When FeTe (P4/nmm) is measured, the ordered moment is 2 μB (for Fe). At the HSE06 hybrid DFT level, tetragonal ferrous telluride shows a max. atomic spin moment ms of 3.185 μB. According to DFT-LDA, Sn3S4Se2 in No. 164 (under biaxial strain of -1.5% in the (0001) plane) has an electron effective mass of 0.32 m0. According to PET-OMAD-S (machine-learned potential), Hf2Zr2CN3 in Imm2 has a modulus of rigidity (Hill average) of 152.6 GPa and an isotropic Young's modulus in the Voigt–Reuss–Hill (VRH) scheme of 378.4 GPa. In the lab, unstrained C (diamond, Fd-3m) shows a band gap of 5.48 eV (298 K). At the GW (G0W0@PBE) level, diamond (carbon) (under biaxial strain of +3% in the (001) plane, other dimensions fixed) shows a computed bandgap of 4.6 eV. At the DFT (PBE) level, CrMgO2 in No. 166 (remark: not the ground state; doubtful: it includes the strain energy of another functional's geometry) shows an E_f of -1.9 eV per atom. According to DFT (PBEsol), V2Hf3N5 in No. 166 (under biaxial strain of +2% in the (0001) plane) has a lattice constant a of 3.161 Å, a lattice constant c of 36.25 Å, a crystallographic density Dx of 11.23 g/cc, a nearest-neighbor distance averaged over all atoms of 2.169 Å, a minimum first-shell distance around N of 2.129 Å and a maximum distance from N to its first-shell neighbors of 2.267 Å. According to MEAM (force field), Co2Pd in P-3m1 (-2% biaxial strain in the (0001) plane) has a cell volume per atom of 12 Å³ per atom. According to DFT (PBEsol), Ag3Cu3Sn2 in Pm (+3% biaxial strain in the (001) plane) has a D(E) averaged from about 0.2 eV below to about 0.2 eV above EF of 0.296 states/eV per atom, an elastic strain energy of 13.74 meV per atom and an avg. in-plane stress (+ = tension) of 4.575 GPa. According to revTPSS, BiMgNa in No. 129 (remark: doubtful: the gap is so narrow that the bands may be inverted) has a harmonic mean of the directional hole effective masses of 0.310 m0. Experimentally, unstrained CoLiF4 (P21/c) has a volume of 10.61 Å³/atom (diffraction). According to r2SCAN meta-GGA, CoLiF4 in No. 14 (under uniaxial strain of -3% in the [100] direction) (remark: not the ground state) has a cell volume per atom of 10 Å³ per atom. According to HSE06 hybrid DFT, GaIn3P2As2 in No. 115 (strained +3% in shear between [100] and [001]) (remark: doubtful: the step to a band edge, which was taken from another method's bands, may not hold here) has a computed bandgap of 0.5 eV. According to DFT (PBE), HfTiCN in No. 166 (under uniaxial strain of +1% in the [11-20] direction) has a D(E) averaged from about 0.2 eV below to about 0.2 eV above EF of 0.314 states/eV per atom.